DFT results

With HSE06, we obtain for the (11-20) face of ordered Cd0.5Hg0.5S (No. 156) (slab thickness = 6.2 Å) a calculated minimum direct band gap of 2.591 eV.
With r2SCAN+rVV10, we obtain for the (010) face of Al1 B1 N2 (No. 7) (slab thickness = 16.9 Å) a calculated minimum direct band gap of 3.840 eV.
Calculations on the (010) face of Ag1 Cs2 Cu1 O4 (No. 38) (slab thickness = 13.0 Å) with HSE06 yield a calculated minimum direct band gap of 2.912 eV.
Calculations on the (100) face of ordered In0.8Al0.2P0.8As0.2 (No. 119) (slab thickness = 4.1 Å) with HSE06 yield a calculated minimum direct band gap of 2.318 eV.
With HSE06, we obtain for Cs2 F5 O1 Sb1 (No. 107) a calculated minimum direct band gap of 5.197 eV.
Calculations on Al1 Ga1 Se3 (No. 36) with evGW0@r2SCAN yield a calculated minimum direct band gap of 3.222 eV.
Calculations on Pt3 S5 Se1 (No. 8) with rev-vdW-DF2 yield a calculated minimum direct band gap of 0.818 eV.
Calculations on the (110) face of Ag3 P1 Te4 (No. 31) (slab thickness = 11.3 Å) with HISS yield a calculated minimum direct band gap of 1.793 eV.
With PBE0@PBE, we obtain for a 2D form of tetragonal BiOCl (No. 129) (1 monolayer) a calculated minimum direct band gap of 5.437 eV. Experiment gives bulk BiOCl (P4/nmm) a smallest direct gap of 3.5 eV (298 K, optical absorption).
With LDA, we obtain for the (010) face of ordered CdS0.2Te0.8 (No. 8) (slab thickness = 4.5 Å) a calculated minimum direct band gap of 2.112 eV.
Calculations on the (11-20) face of As2 Hg1 (No. 164) (slab thickness = 9.2 Å) with vdW-DF3-opt2 yield a calculated minimum direct band gap of 0.642 eV.
Calculations on the (110) face of As1 Li2 Na1 O4 (No. 31) (slab thickness = 8.4 Å) with HSE06 yield a calculated minimum direct band gap of 5.738 eV.
Calculations on the (110) surface of InAlP2 (I-42d) (6.0 Å film) with GW (G0W0@r2SCAN) yield a calculated minimum direct band gap of 2.028 eV. As measured, In0.5Al0.5P (zincblende random alloy, F-43m) has a smallest direct gap of 2.6 eV (film, low-temperature optical absorption).
Calculations on a (100) film of InAl2P2As (about 8 Å thick (on the ordered crystal's own axes)) with sX-LDA yield a calculated minimum direct band gap of 2.042 eV.
Calculations on the (110) face of As1 Au1 K1 Rb1 (No. 40) (slab thickness = 4.9 Å) with PBEsol yield a calculated minimum direct band gap of 0.249 eV.
With HSE12s, we obtain for the (100) surface of CuGa2AsTe2 (I-4m2) (8.3 Å film) a calculated minimum direct band gap of 0.674 eV.
With r2SCAN-L, we obtain for a 2D form of ordered PtS0.5Te1.5 (No. 12) (2-layer) (remark: doubtful: the gap is so narrow that the bands may be crossed or inverted) a calculated minimum direct band gap of 0.612 eV.
Calculations on InVO4-V with HSE06 yield a calculated minimum direct band gap of 3.108 eV.
With HSE06, we obtain for the (110) surface of vacancy-ordered double perovskite Rb2PdBr6 (Fm-3m) (3.6 Å film) a calculated minimum direct band gap of 2.235 eV.
With HSE12s, we obtain for a 2D form of Bi1 Ga1 Sb2 Te6 (No. 1) (2-layer) a calculated minimum direct band gap of 1.011 eV.
With HSE12, we obtain for a 2D form of Re1 Te2 (No. 2) (2-layer) a calculated minimum direct band gap of 1.585 eV.
Calculations on the (11-20) face of Ba1 Li1 P1 (No. 187) (slab thickness = 17.5 Å) with LAK yield a calculated minimum direct band gap of 0.928 eV.
Calculations on a thin (0001)-oriented layer of Ge3 N4 (thickness ≈ 8 Å, As substituted for the outermost N) with PBEsol yield a calculated minimum direct band gap of 0.994 eV.
Calculations on Cd3 S2 Se1 (No. 43) with HSE06 yield a calculated minimum direct band gap of 1.847 eV.